Within r²SCAN, the (100) face of CaMg5Cu2 intermetallic (space group No. 71) (10.2 Å slab) is found to have a computed energy band gap of 0.0 eV. Ta3MoAs4P4 (space group No. 8) was studied in SCAN+rVV10, where its DOS within ~0.4 eV of EF equals 0.280 states/eV per atom. Substitutional Ge on the P site (next to 2 Al, 1 Ga and 1 P) in gallium aluminum phosphide GaAlP2 (space group No. 12) (1-in-16 replacement) was studied in OFR2 (remark: doubtful: it includes the strain energy of another functional's geometry), where its energy of substitution equals 1.5 eV. The (010) face of yttrium copper telluride Y2CuTe (space group No. 63) (11.2 Å slab) was studied in HSE06, where its vacuum work function equals 3.7 eV. Within TM, Ru3Ga2Al (space group Cmmm) is found to have a DOS within ~0.2 eV of EF of 0.849 states/eV per atom. MgSnGe2O6 (space group C2/c) was studied in HSE06, where its lattice constant a equals 10.84 Å, its unit-cell edge length b equals 10.09 Å, its cell parameter along the c axis equals 5.656 Å, its crystal density equals 4.373 g/cc, its mean NN distance equals 1.794 Å and its β (conventional cell) equals 109.3 deg. Within PET-OMat-S (machine-learned potential), Ga3Al2P2Sb3 (space group No. 8) is found to have a bulk modulus B0 of 56 GPa. Substitutional vanadium on the Zr site in zirconium telluride ZrTe (space group No. 187) (1-in-18 replacement) was studied in HSE06, where its total spin magnetic moment of the cell equals 1.951 Bohr magnetons and its largest local magnetic moment (spin contribution) equals 2.591 Bohr magnetons. Mg substituting for Al (next to 2 P and 2 Sb) in In2AlPSb2 (space group Cm) (1 in 6) was studied in r2SCAN+SOC (remark: doubtful: it includes the strain energy of another functional's geometry), where its energy of substitution equals -0.2 eV. the barium aluminum oxide BaAl2O4 (space group No. 11) was studied in rigid-ion Morse (force field), where its atomic volume equals 12 A^3/atom. Experiment gives BaAl2O4 (P6322) a volume of 14.88 Å³/atom (diffraction). Within HSE06, the (110) face of FeRhCoGa intermetallic (space group No. 216) (6.2 Å slab) (remark: doubtful: it includes the strain energy of another functional's geometry) is found to have a surface energy of 2.0 J/m2. the In3P2As (100) surface (space group No. 5) (6.3 Å slab) was studied in HSE06, where its computed energy band gap equals 1.2 eV. Mn substituting for Mo in MoRh4 (space group C2/m) (1 in 6) was studied in r²SCAN, where its lattice constant a equals 8.528 Å, its unit-cell edge length b equals 3.845 Å, its cell parameter along the c axis equals 6.031 Å, its doped-site bond distance d_avg, averaged over the 12 nearest neighbours equals 2.718 Å and its relative variation of the volume per atom equals -0.256 %. The (10-10) face of ScNiSn intermetallic (space group No. 189) (6.2 Å slab) was studied in r2SCAN+rVV10, where its DOS within ~0.2 eV of EF equals 0.645 states/eV per atom. Within SOGGA, MgZn2S2Se (space group No. 44) is found to have an atomic volume of 21 A^3/atom. Within HSE06, substitutional As on the Si site in yttrium palladium silicide Y2Pd5Si2 (space group No. 123) (1-in-8 replacement) is found to have an energy of substitution of 0.0 eV.